ordered Si0.5Sn0.5 (space group P63mc), +2.25% equibiaxial strain in (0001), other strain components zero; PBEsol; theoretical energy band gap: 0.00 eV
boron nitride (space group P-6m2); r2SCAN+rVV10; theoretical smallest valence-to-conduction band gap at the same k-point: 5.089 eV [experiment: BN (hexagonal (h-BN), P63/mmc): smallest direct gap 6.45 eV (film, doped, 300 K, photocurrent excitation spectroscopy)]
Nb2RuCu (space group I4/mmm); PBE; electronic density of states near the Fermi level (within about 0.2 eV): 0.802 states/eV per atom; mean Fermi velocity ⟨vF⟩: 4.270 10⁵ m/s
NaI (space group Fm-3m); PBEsol; VRH Poisson's ratio: 0.273; longitudinal sound velocity vl (polycrystalline): 2.809 km/s; S-wave velocity of the polycrystalline material: 1.569 km/s; θD from the mean sound velocity: 162.7 K [experiment: Poisson's ratio 0.271 (rock salt, single crystal, 295 K, Hill average of single-crystal constants, ultrasonic pulse), longitudinal speed of sound 2.731 km/s (NaCl structure, polycrystal, derived from elastic constants and density, VRH average), transverse speed of sound 1.518 km/s (NaCl structure, polycrystal, derived from elastic constants and density, VRH average), Debye temperature 164 K (rocksalt, calorimetric, low-temperature limit)]